DFT results

* (10-10) Pd3Au3Ag surface (P63/m, No. 176), film thickness 12.9 Å: AM05 (remark: doubtful: it includes the strain energy of another functional's geometry) γ_surf 1.6 J m-2
* (110) V3Mo surface (Fm-3m, No. 225), film thickness 4.2 Å: WC E_vac − EF 4.2 eV
* Ga2TeSe (Pnma, No. 62): HSE06+D3 calculated VBM–CBM gap 1.4 eV [expt.: GaTe0.5Se0.5 (alloy, monoclinic, C2/m): band gap = 1.8 eV (nanostructure, photoluminescence)]
* V3Mo4 (R-3), Hf substituting for Mo (next to 2 Mo and 6 V), 1 in 16: OFR2 (remark: doubtful: it includes the strain energy of another functional's geometry) substitution energy 0.7 eV
* ZnPbF6 (R-3), (10-10) surface, 7.6 Å film: DFT-r2SCAN CBM depth below vacuum 7.6 eV
* CsRbSn2Bi2 (Cm, No. 8): PET-OMat-S+D3(BJ) (machine-learned potential) K0 21 GPa
* V2MnBr6 (C2/m, No. 12), 2D sheet, 1 layer thick: rVV10 (remark: not the ground state) formation enthalpy -1.0 eV/atom
* Ru2NiPtAl4 (Cmmm, No. 65): DFT-r2SCAN average DOS within approximately ±0.4 eV of the Fermi level 0.211 states/eV per atom, alloy formation enthalpy from the P4/mmm parent compounds RuPtAl2 and RuNiAl2 -2.106 meV per atom
* ScHfCoZn (P4mm, No. 99), zirconium incorporated on the hafnium sublattice (Zr_Hf), 12.5% Zr-doped: DFT-PBEsol lattice parameter along the a axis 3.173 Å, c-axis lattice parameter 6.504 Å, ⟨d⟩ from the doped site to its 13 NNs 2.905 Å, change in cell volume per atom 0.143 %
* Ti2VO4 (Fdd2, No. 43): DFT-PBEsol lattice parameter along the a axis 9.469 Å, unit-cell parameter b 10.01 Å, c-axis lattice parameter 5.785 Å, density ρ 5.104 g/cm3, mean NN distance 2.000 Å, shortest interatomic distance d_min 1.980 Å
* HfRhPdSn (F-43m, No. 216), neutral palladium-site vacancy (V_Pd), 32-site supercell: DFT-r2SCAN average outward movement of the atoms coordinating the defect site -0.066 Å, maximum host-atom displacement 0.078 Å
* (11-20) Hf4AuGeN2 surface (P-6m2, No. 187), film thickness 8.0 Å: HSEsol calculated VBM–CBM gap 0.0 eV